Within GGA-PBE, NaHHf2O5 (space group No. 8) is found to have an average volume per atom of 13 Å³/atom.

Al4P3As (space group No. 6) was studied in GFN1-xTB (tight binding), where its average volume per atom equals 21 Å³/atom.

Within GFN1-xTB (tight binding), Mo2SSe3 (space group No. 156) ((0001)-plane biaxial strain: -1%) (remark: doubtful: it relaxed to a cell whose proportions differ from the given one's by over 8%) is found to have an average volume per atom of 19 Å³/atom.

GeSnO2 (space group No. 99) was studied in vdW-DF-cx, where its average volume per atom equals 16 Å³/atom.

Within GGA-PBEsol, α-tantalum hemicarbide (space group No. 164) ((0001)-plane biaxial strain: -1%) is found to have an average volume per atom of 13 Å³/atom. In experiments on unstrained Ta2C (P-3m1), the volume is 13.77 Å³/atom (293 K, diffraction).

Within GGA-PBEsol, Sr2TiNbO6 (space group No. 123) is found to have an average volume per atom of 12 Å³/atom.

Ca3TaO4 (space group Pm-3m) was studied in PET-OMat-S (machine-learned potential), where its average volume per atom equals 13 Å³/atom.

Within SevenNet-l3i5 (machine-learned potential), NbMoV2O8 (space group No. 47) ((001)-plane biaxial strain: +0.8%) is found to have an average volume per atom of 12 Å³/atom.

Within GGA-PBE, Pb2AsNbO6 (space group No. 38) is found to have an average volume per atom of 16 Å³/atom.

Within PET-MAD-S 1.6 (machine-learned potential), GaAl (space group No. 164) is found to have an average volume per atom of 17 Å³/atom.

Within GGA-PBE, Ta2MoOs (space group No. 225) ((001)-plane biaxial strain: +1.5%) is found to have an average volume per atom of 17 Å³/atom.

Fe5Mn3Pt2 (space group No. 166) was studied in GGA-PBE, where its average volume per atom equals 13 Å³/atom.

Within SevenNet-l3i5 (machine-learned potential), SrHfP2 (space group R-3m) (at 2 GPa) is found to have an average volume per atom of 22 Å³/atom.

HfSnO4 (space group P-4m2) was studied in GGA-PBEsol, where its average volume per atom equals 11 Å³/atom.

Within GGA-PBEsol, Pb5As (space group No. 155) is found to have an average volume per atom of 28 Å³/atom.

Within PET-MAD-S 1.6+D3(BJ) (machine-learned potential), monoclinic ZrO2 (space group P21/c) (-3% biaxial strain in the (001) plane) is found to have an average volume per atom of 11 Å³/atom. When unstrained ZrO2 (P21/c) is measured, the volume is 11.74 Å³/atom (diffraction).